When a (11-20)-oriented surface of rhombohedral Zn3Cd2S4Te in R3m (film thickness 4.1 Å) is calculated with revPBE+D3, the IP is 5.8 eV.
When a (0001)-oriented surface of trigonal tellurium in P3_121 (film thickness 6.0 Å) is calculated with PBE, the IP is 5.6 eV. Experiment gives Te (P3121) an ionisation energy of 4.9 eV (photoemission threshold).
We ran r2SCAN on a (11-20)-oriented surface of trigonal Ga2InPAs2 in P3m1 (film thickness 4.1 Å) and found that its IP is 5.6 eV.
We ran PBE on the (001) surface of alpha-cristobalite SiO2 in P43212 (5.3 Å film) and found that its IP is 7.9 eV. Experiment gives SiO2 (amorphous) an ionisation energy of 9.4 eV.
When the (110) surface of ScTaO4 in I41md (4.8 Å film) is calculated with PBE, the IP is 8.0 eV.
We ran rev-vdW-DF2 on a freestanding sheet of α-tin(II) selenide in Pnma (thickness of 3 layers) and found that its IP is 4.6 eV. Experimentally, SnSe (orthorhombic (GeS-type, Pnma)) has an ionisation energy of 4.92 eV ((100) face, XPS secondary cut-off).
We ran r²SCAN+D4 on a (001)-oriented surface of rock-salt caesium iodide (film thickness 7.8 Å) and found that its IP is 5.7 eV. In the lab, CsI (Pm-3m) shows an ionisation energy of 6.4 eV (photoemission threshold).
When a (11-20)-oriented surface of hexagonal SrRbCO3F in P-6m2 (film thickness 7.9 Å) is calculated with HSE06, the IP is 6.5 eV.
When a (010)-oriented surface of monoclinic caustic soda in P2_1/m (film thickness 5.1 Å) is calculated with r2SCAN, the IP is 4.4 eV.
When the (100) surface of ZrTiO4 in C2/m (10.1 Å film) is calculated with PBEsol, the IP is 6.0 eV.
We ran PBE+D3(BJ) on a sheet of WSSe in P-3m1 (3 layers) (remark: doubtful) and found that its IP is 5.2 eV.
When a (0001) film of MgO (about 11 Å thick, with Zn for the outermost Mg) is calculated with PBE, the IP is 5.8 eV.
When a (11-20)-oriented surface of trigonal SnGeSi in P3m1 (slab thickness 8.3 Å, H-passivated) is calculated with PBEsol, the IP is 4.5 eV.
We ran PBE+D3(BJ) on a freestanding sheet of monoclinic Bi2Sb2SeTe5 in Pm (thickness of 3 layers) (remark: doubtful) and found that its IP is 4.9 eV.
When the (11-20) surface of CsNaCl2 in R-3m (11.1 Å film) is calculated with HSE06@PBE, the IP is 6.6 eV.
When a (111)-oriented surface of cuprite dicopper oxide (film thickness 5.0 Å) is calculated with PBE, the IP is 5.2 eV. As measured, the (111) surface of Cu2O (Pn-3m) has an ionisation energy of 5.78 eV ((111) face, 90 K, 6 eV laser photoemission).
When a freestanding sheet of monoclinic Hf2PS2Cl in Pm (thickness of 4 layers) is calculated with r2SCAN (remark: doubtful), the IP is 5.6 eV.
We ran PBE on a (010)-oriented surface of fergusonite lanthanum orthoniobate (film thickness 5.7 Å) and found that its IP is 6.5 eV.
When a (11-20)-oriented surface of trigonal AlGaN2 in P3m1 (film thickness 7.9 Å) is calculated with PBEsol+D3, the IP is 5.7 eV.
When a (001)-oriented surface of orthorhombic SiGe in Pmma (slab thickness 22.0 Å, H-passivated) is calculated with LDA, the IP is 4.6 eV.
We ran PBEsol on a (11-20)-oriented surface of trigonal AlB2N3 in P3m1 (film thickness 6.9 Å) and found that its IP is 5.1 eV.
When a (010)-oriented surface of monoclinic Zn2Li3SbO6 in C2/m (film thickness 4.6 Å) is calculated with PBE0@PBE, the IP is 7.3 eV.
When a (010)-oriented surface of monoclinic lanthanum orthotantalate (LaTaO4) in P2/c (film thickness 17.0 Å) is calculated with vdW-DF-cx, the IP is 6.8 eV.
When a (11-20)-oriented surface of wurtzite cadmium(II) telluride (film thickness 7.0 Å) is calculated with PBE+D3(BJ), the IP is 5.5 eV. When CdTe (F-43m) is measured, the ionisation energy is 5.7 eV.